YNiAl in P-62m
functional: LAK
volume: 18.7 Å³/atom

tetragonal ScAg2 in I4/mmm
functional: PBEsol
volume: 18.0 Å³/atom

MnAl2O4 spinel in Fd-3m
functional: rVV10
volume: 10.2 Å³/atom

rock-salt MnO in Fm-3m
functional: r²SCAN0
volume: 10.8 Å³/atom
observed: volume 10.96 Å³/atom (diffraction)

orthorhombic SbF3 in Ama2
functional: vdW-DF2
volume: 17.3 Å³/atom
observed: volume 16.76 Å³/atom (diffraction)

NaCl-type CaSe
functional: PBE
volume: 26.4 Å³/atom

layered LiCoO2 in R-3m
functional: LAK
volume: 8.2 Å³/atom
observed: volume 8.04 Å³/atom (298 K, diffraction)

tetragonal CsO2 in I4/mmm
functional: optB86b-vdW
volume: 22.7 Å³/atom
observed: volume 24.55 Å³/atom (diffraction)

wurtzite CuH
functional: SCAN
volume: 7.8 Å³/atom
observed: volume 8.36 Å³/atom (diffraction)

cubic BaF2 in Fm-3m
functional: BLYP
volume: 21.0 Å³/atom
observed: volume 19.86 Å³/atom (diffraction)

FeAl2O4 spinel
functional: r²SCANh
volume: 9.6 Å³/atom
observed: volume 9.69 Å³/atom (diffraction)

rhombohedral GaF3 in R-3c
functional: LAK
volume: 11.6 Å³/atom
observed: volume 11.77 Å³/atom (293 K, diffraction)

monoclinic Cu2GeS3 in Cc
functional: PBEsol
volume: 17.9 Å³/atom

hexagonal BaMnO3 in P6_3mc
functional: vdW-DF3-opt2
volume: 13.3 Å³/atom
observed: BaMnO3 (P63/mmc): volume 13.03 Å³/atom (diffraction)

double perovskite La2MgTiO6
functional: vdW-DF2
volume: 13.1 Å³/atom
observed: volume 12.10 Å³/atom (diffraction)

inverse Heusler Fe2CoSi in F-43m
functional: AM05
volume: 10.5 Å³/atom